r2SCAN+rVV10 gives Tl₂BiPuSe₄ (thallium bismuth plutonium selenide) in P2/m a volume of 30 Å³ per atom.
r2SCAN+rVV10 gives As₂CsTe in P2₁/m a volume of 36 Å³ per atom.
r²SCAN predicts that ordered Pd₃In₁.₅Ga₀.₅ in P2₁/m has a volume of 16 Å³ per atom.
r²SCAN gives Zr₆Rh₂N (zirconium rhodium nitride) in P2₁/c a volume of 19 Å³ per atom.
r2SCAN+rVV10 predicts that CsDySnI₆ (cesium dysprosium tin iodide) in P312 has a volume of 49 Å³ per atom.
r²SCAN predicts that Sc2Mg2Hf in I4/mmm has a volume of 23 Å³ per atom.
r2SCAN+rVV10 predicts that Na2CaPbCl6 in R3 has a volume of 27 Å³ per atom.
r²SCAN gives intermetallic Nb₆GaSn in Amm2 a volume of 18 Å³ per atom.
r2SCAN+rVV10 predicts that C₇H₆ClNS in P-1 has a volume of 11 Å³ per atom. In experiments on it, the volume is 11.88 Å³/atom (294 K, diffraction).
r²SCAN predicts that La4Pd2O in I4/mmm has a volume of 26 Å³ per atom.
r²SCAN predicts that Sc₂Pd₈As (scandium palladium arsenide) in P4/mmm has a volume of 16 Å³ per atom.
r²SCAN gives intermetallic Y₃Ir₃In₂Sn in Amm2 a volume of 21 Å³ per atom.
r²SCAN gives CaLaNi₂P₂ (calcium lanthanum nickel phosphide) in P-3m1 a volume of 18 Å³ per atom.
r²SCAN gives Hf9Mo4Ni in P63/mmc a volume of 20 Å³ per atom.
r²SCAN gives BO₉Sm₃W in P6₃ a volume of 12 Å³ per atom.
r²SCAN predicts that intermetallic NiRu₄Ir₅ in P4/mmm has a volume of 14 Å³ per atom.
r2SCAN+rVV10 predicts that BrCdCl₂Rb in P4/mmm has a volume of 29 Å³ per atom.
r²SCAN predicts that SrAuZnSi2 in I-4m2 has a volume of 19 Å³ per atom.
r2SCAN+U gives Bi17W3O33 in P1 a volume of 16 Å³ per atom.
r²SCAN gives Sr₆Y₂Ga₄O₁₅ (strontium yttrium gallium oxide) in C2 a volume of 15 Å³ per atom.
r²SCAN gives Ca₅Zr₃F₂₂ (calcium zirconium fluoride) in P2₁2₁2 a volume of 12 Å³ per atom. Experimentally, it has a volume of 12.21 Å³/atom (296 K, diffraction).
r²SCAN gives Sr2MgRh4Ge3 in P-4m2 a volume of 19 Å³ per atom.
r²SCAN predicts that AsO₆Y₃ in Cmc2₁ has a volume of 14 Å³ per atom.
r2SCAN+U+rVV10 predicts that Rb₃Cu₂Br₇ (rubidium copper bromide) in Ccce has a volume of 31 Å³ per atom.